Computed values

At the PBEsol level, Ca2IrInN (space group P4/mmm) shows a density of states within about 0.4 eV of the Fermi level of 0.458 states/eV per atom.
According to LDA, ordered Si₀.₅Ge₀.₅ (space group Fmmm) (at a pressure of 3 GPa) has a lowest optical phonon at the zone centre (negative if imaginary) of 94.04 cm⁻¹.
According to MS-B86bl, LaBiO4 (space group I41/a) has a volume of 15.4 Å³/atom.
According to TM, ordered Si₀.₅Sn₀.₅ (space group P6̄m2) (biaxially strained by +2% in the (0001) plane) has an energy relative to the unstrained cell of 9.986 meV/atom and a mean in-plane stress, positive in tension of 2.790 GPa.
According to r2SCAN+SOC, NiF₃ (nickel fluoride) (space group Pm3̄m) (lattice fixed to that of TiF₃) (remark: doubtful) has a net magnetic moment of 0.34 μB/atom.
Measurements on MgSiN2 (Pna21) find a smallest direct gap of 6.35 eV (film, optical transmittance). At the GLLB-SC level, chalcopyrite MgSiN2 (space group I-42d) (+1.5% uniaxial strain along [110]) shows a calculated smallest direct gap of 6.642 eV.
At the PBEsol level, Zn6S5Se (space group C2/m) shows a density of states within about 0.4 eV of the Fermi level of 0.279 states/eV per atom.
At the OFR2 level, the Hf-Ti-Mn-Au compound HfTiMnAu (space group P4mm) shows a density of states within about 0.2 eV of the Fermi level of 0.779 states/eV per atom and a mean Fermi velocity of 3.402 10⁵ m/s.